r2SCAN+rVV10 predicts that a sheet of PbSnSe3 (P3m1) (1 layer) (remark: doubtful) has a work function of 6.05 eV.

HSEsol predicts that a (100) film of CaBGeP (about 8 Å thick (on the ordered crystal's own axes), with Pb for the outermost Ge) (remark: doubtful: this k-mesh is coarse for a metal) has a work function of 3.71 eV.

Measurements on NbSe2 (P63/mmc) find a work function of 5.9 eV. optB86b-vdW gives a nanosheet of 3R-niobium diselenide (3 layers) a work function of 5.76 eV.

PBE gives a (0 0 1) slab of MoFe$_{2}$B$_{4}$ (Immm) (12.6 Å film) a work function of 4.46 eV.

r²SCAN gives a nanosheet of SnTaVS$_{6}$ (P312) (2 layers) (remark: doubtful: the cells may differ in a second way, such as a distortion that only some of them made, so their differences needn't come from the stated change) a work function of 5.71 eV.

PBE gives a (1 0 0) slab of TiNbO$_{4}$ (I$\bar{4}$m2) (7.8 Å film) a work function of 3.77 eV.

PBEsol predicts that a (1 0 0) slab of Ni$_{2}$GeNb (Pmmn) (6.0 Å film) has a work function of 4.40 eV.

As measured, the (110) surface of NiAl (Pm-3m) has a work function of 4.81 eV (CsCl structure (B2), (110) face, photoemission low-energy cutoff). PBEsol gives the (110) surface of B2 NiAl (Pm-3m) (4.0 Å film) a work function of 4.84 eV.

r2SCAN+SOC gives a (0 0 1) slab of indium monotelluride (Fm$\bar{3}$m) (18.9 Å film) a work function of 4.39 eV.

LAK gives a (11$\bar{2}$0) slab of ordered SnSe$_{0.5}$Te$_{0.5}$ (R$\bar{3}$m) (6.5 Å film) a work function of 4.27 eV.

PBEsol gives a (1 1 0) slab of RuGe (Pm$\bar{3}$m) (8.5 Å film) a work function of 4.95 eV.

HSE06 predicts that a (0 1 0) slab of ordered Ta$_{0.5}$Nb$_{0.5}$N (Imm2) (4.3 Å film) has a work function of 4.81 eV.

PBE predicts that a (10$\bar{1}$0) slab of CaAgP (P$\bar{6}$2m) (6.1 Å film) (remark: doubtful) has a work function of 2.85 eV.

PBE gives the (100) surface of TaWMo (Fmm2) (4.8 Å film) a work function of 3.96 eV.

PBE predicts that the (100) surface of RhCuAl4 (I422) (12.1 Å film) has a work function of 4.26 eV.

LDA predicts that a (10$\bar{1}$1) slab of As$_{3}$P (R$\bar{3}$m) (5.4 Å film) has a work function of 4.34 eV.